crystal, space group, system, functional, remark, volume [Å³/atom], lab value
rhombohedral Lu₆TaO₁₂ (lutetium tantalum oxide), R-3, ε_biax = -3% in the (0001) plane, PET-OMat-S (machine-learned potential), -, 12.4, -
orthorhombic Ag₂SrBaAsSb, Imm2, -, DFT (PBEsol), -, 27.3, -
SrSnS3, Pm-3m, at 12 GPa, r2SCAN meta-GGA, -, 21.8, -
NiAs-type SnIr, -, ε_biax = +0.75% in the (11-20) plane, PET-OMAD-S (machine-learned potential), -, 19.2, unstrained SnIr (P63/mmc): volume = 19.05 Å³/atom (diffraction)
orthorhombic Pd₂Hf₂SiGe₃, Amm2, -, HSE06 hybrid DFT, -, 17.1, -
tetragonal AlGaRh₂Fe₂Ti₂, P-4m2, -, r2SCAN meta-GGA, -, 13.0, -
tetragonal Fe₂InSi (iron indium silicide), P4/mmm, ferromagnetic, r2SCAN meta-GGA, doubtful: it relaxed to a cell whose proportions differ from the given one's by over 8%, 13.7, -
HfPt2S2Se4, P3m1, -, HSE06+D3, -, 21.9, -
hexagonal V-Cu compound VCu₃, P6₃/mmc, -, DFT (PBEsol), not the ground state, 12.0, -
Zr4Au4AlGa3, P-43m, +3% uniaxial strain along [001], HSE06 hybrid DFT, -, 20.7, -
tetragonal CsIF, I4/mmm, -, DFT (PBEsol), -, 33.1, -
orthorhombic UCo₂Si₂ (uranium cobalt silicide), Fmmm, ε_biax = +3% in the (001) plane, DFT (PBEsol), -, 14.3, -
tetragonal Pt-Co-Al compound PtCo₄Al₅, P4/m, -, EAM (force field), doubtful: it relaxed to a cell whose proportions differ from the given one's by over 8%, 13.7, -
Al2Mo5, R-3m, -, DFT (PBEsol), -, 15.2, -
HfMo3V2N6, P3m1, -, r2SCAN meta-GGA, -, 9.8, -
rhombohedral MnPb₃O₈ (manganese lead oxide), R-3m, -, r2SCAN+rVV10, -, 12.7, -
monoclinic W₄S₄Te₃Se, Cm, -, r2SCAN+D3(BJ), -, 20.9, -
orthorhombic Cr-Ni-Al compound CrNi₃Al₂, Cmmm, -, SevenNet-0 (machine-learned potential), -, 12.0, -
orthorhombic Ba-Ca-Pb compound BaCaPb, Pnma, at 4 GPa, DFT (PBEsol), -, 33.6, -
Sc6FeZn5, Immm, -, PET-OMat-S (machine-learned potential), -, 18.1, -
MgAl10O16, R3m, +0.8% uniaxial strain along [1-100], rigid-ion Morse (force field), -, 9.0, -
LiTiPtGa, F-43m, -, r2SCAN meta-GGA, -, 14.2, -
trigonal Co-Mn compound CoMn, P3m1, ε_biax = -1.2% in the (10-10) plane, DFT (PBEsol), -, 10.0, -
trigonal Ti₂MnF₉ (titanium manganese fluoride), P-3m1, -, CHGNet 0.3.0 (machine-learned potential), -, 16.0, -